First-principles data

- SrCuSb [P63/mmc], +2% uniaxial strain along [0001]: DFT-PBEsol calculated VBM–CBM gap 0.00 eV
- ordered Hf0.5Zr0.5O2 [Cmmm, #65]: WC calculated VBM–CBM gap 3.52 eV
- MgSnS2, nanosheet, εxx = +4%, other strain components zero, x ∥ shortest lattice vector: GLLB-SC calculated VBM–CBM gap 2.77 eV
- Sc3Zn2CdGa3O12 [Cm], -2% uniaxial strain along [010]: DFT-PBE calculated VBM–CBM gap 2.19 eV
- ordered In0.75Ga0.25Sb0.25As0.75 [Pm, #6], biaxially strained by -2.25% in the (001) plane, cell otherwise fixed: HSE03 (remark: doubtful: the step to a band edge, which was taken from another method's bands, may not hold here) calculated VBM–CBM gap 0.00 eV
- LiInO2 [P4/nmm, #129]: GW (G0W0 from PBEsol) calculated VBM–CBM gap 2.62 eV [lab value: LiInO2 (I41/amd): optical gap 4.0 eV (from a Tauc plot, at an unstated temperature, by diffuse reflectance, on a powder)]
- CuAu-type In0.5Ga0.5As, uniaxial strain ∥ [110]: +2%: DFT-PBEsol calculated VBM–CBM gap 0.00 eV [lab value: unstrained In0.5Ga0.5As (alloy, F-43m): band gap 0.81 eV]
- antifluorite K2Se [Fm-3m], +3% biaxial strain in the (001) plane: GW (G0W0 from PBE) calculated VBM–CBM gap 3.69 eV
- LiBiO3 [R-3c, #167], under biaxial strain of -2% in the (0001) plane: DFT-PBE calculated VBM–CBM gap 0.62 eV [lab value: unstrained LiBiO3 (Pccn): band gap 1.63 eV]
- orthorhombic CaTiO3 [Pnma], -1% uniaxial strain along [001]: AM05 calculated VBM–CBM gap 2.41 eV [lab value: unstrained CaTiO3 (perovskite, Pnma): band gap 3.49 eV (commercial sample)]
- MgCo6Ge3Si3 [P-6m2, #187]: DFT-PBE calculated VBM–CBM gap 0.00 eV
- Bi2O2S [I4/mmm, #139], lattice parameters set to Bi2O2Se values: DFT-PBE calculated VBM–CBM gap 0.80 eV
- Ga6SeS5 [Cm]: PBE+D3 calculated VBM–CBM gap 1.37 eV
- PbBi2SnO6 [R3, #146]: PBE0@PBE calculated VBM–CBM gap 3.85 eV
- tausonite (SrTiO3), under biaxial strain of +1% in the (001) plane: GW (G0W0 from PBE) calculated VBM–CBM gap 3.12 eV [lab value: unstrained SrTiO3 (cubic perovskite, Pm-3m): band gap 3.2 eV]
- In2AlP2As [Cm, #8], uniaxial strain ∥ [010]: +2%: PBE0 calculated VBM–CBM gap 2.44 eV
- ordered Ga1.5Al0.5O3 [Cm, #8], uniaxial strain ∥ [100]: +2.4%: DFT-PBE calculated VBM–CBM gap 2.67 eV [lab value: Ga1.5Al0.5O3 (alloy, monoclinic beta, C2/m): band gap 5.15 eV (film, XPS energy loss onset)]
- Ba2TiSnO6 [P4/mmm, #123], +2.4% strain along the [001] axis, no transverse cell relaxation: DFT-PBE calculated VBM–CBM gap 1.99 eV
- ordered W0.5Mo0.5S2 [P-6m2, #187], under biaxial strain of +1.2% in the (0001) plane: PBE+D3(BJ) calculated VBM–CBM gap 0.75 eV [lab value: unstrained W0.5Mo0.5S2 (alloy, P63/mmc): band gap 1.4 eV (photoluminescence at ambient conditions)]
- TiHfNbN3 [P3m1, #156]: SCAN calculated VBM–CBM gap 0.00 eV
- Li2PdO2 [Immm, #71], under biaxial strain of +2% in the (100) plane: B3LYP+D3(BJ) calculated VBM–CBM gap 3.37 eV
- K2SbNbO6 [P4/mmm, #123]: DFT-r2SCAN calculated VBM–CBM gap 1.09 eV
- NiRu [Pmm2, #25], lattice parameters set to NiFe values: DFT-PBE calculated VBM–CBM gap 0.00 eV
- K2La2SiC3O12 [Pm, #6], biaxially strained by +2.25% in the (001) plane, cell otherwise fixed: DFT-PBEsol calculated VBM–CBM gap 3.32 eV